DFT results

NiCu [Pmmn]; DFT (r2SCAN); volume: 10.9 Å³/atom
TlMnNpS4 [P2_1/m]; DFT (r2SCAN); volume: 24.4 Å³/atom
Fe7InN2 [Fm-3m]; DFT (r2SCAN); volume: 11.4 Å³/atom
YCo6Si4 [P-6m2]; DFT (r2SCAN); volume: 12.1 Å³/atom
LiBiMnBr6 [P-31c]; r2SCAN+U+rVV10; volume: 28.5 Å³/atom
PbBiInCl6 [P-31c]; r2SCAN+rVV10; volume: 32.9 Å³/atom
ZrTaRu2 [P4/mmm]; DFT (r2SCAN); volume: 16.4 Å³/atom
Na6CoS4 [P6_3mc]; DFT (r2SCAN); volume: 21.2 Å³/atom [observed: volume = 21.49 Å³/atom (diffraction)]
C16H10Cl2N2O4 [P2_1/c]; r2SCAN+rVV10; volume: 10.3 Å³/atom
Y2Co2Ge2C [C2/m]; DFT (r2SCAN); volume: 16.0 Å³/atom
Tl6At5Br [C2/m]; r2SCAN+rVV10; volume: 42.5 Å³/atom
Mn12Fe17 [I-43m]; DFT (r2SCAN); volume: 12.4 Å³/atom
Rb6H2ICl3 [C2/m]; r2SCAN+rVV10; volume: 35.5 Å³/atom
La2SiCl2 [P-3m1]; r2SCAN+rVV10; volume: 28.9 Å³/atom
Ti6CoS2 [P-62m]; DFT (r2SCAN); volume: 14.4 Å³/atom
PrNi [Cmcm]; DFT (r2SCAN); volume: 22.3 Å³/atom [observed: volume = 22.06 Å³/atom (diffraction)]
C6H6KNaO7 [P-1]; r2SCAN+rVV10; volume: 10.2 Å³/atom [observed: volume = 10.74 Å³/atom (diffraction)]
NaFePO4 [Pnma]; r2SCAN+U; volume: 11.6 Å³/atom [observed: volume = 11.43 Å³/atom (296 K, diffraction)]
Co4NiPt3 [Immm]; DFT (r2SCAN); volume: 12.7 Å³/atom
Na3HoBr6 [R3]; r2SCAN+rVV10; volume: 29.8 Å³/atom
Nb2Ni2In [P42/mnm]; DFT (r2SCAN); volume: 15.3 Å³/atom
LiPbGaF6 [P312]; DFT (r2SCAN); volume: 13.5 Å³/atom
RbCuCdO2 [P2/c]; DFT (r2SCAN); volume: 18.4 Å³/atom
RhAu2Zn4 [I4/mmm]; DFT (r2SCAN); volume: 16.0 Å³/atom
Ba2La2Cu2Fe2O11 [P4mm]; r2SCAN+U; volume: 12.8 Å³/atom
C9H7NOS2 [P2_1/c]; r2SCAN+rVV10; volume: 10.9 Å³/atom
Sc2MnGaC [P4/mmm]; DFT (r2SCAN); volume: 15.9 Å³/atom
Zn7Ga5 [C2/m]; DFT (r2SCAN); volume: 15.9 Å³/atom
Cs2Mo15S19 [R-3c]; DFT (r2SCAN); volume: 20.8 Å³/atom [observed: volume = 20.42 Å³/atom (293 K, diffraction)]
C14H13BrF4N2O [P-1]; r2SCAN+rVV10; volume: 10.0 Å³/atom
Cs3TlSb2 [Ibam]; r2SCAN+rVV10; volume: 46.8 Å³/atom
TlCuI2Br6 [P-1]; r2SCAN+rVV10; volume: 31.3 Å³/atom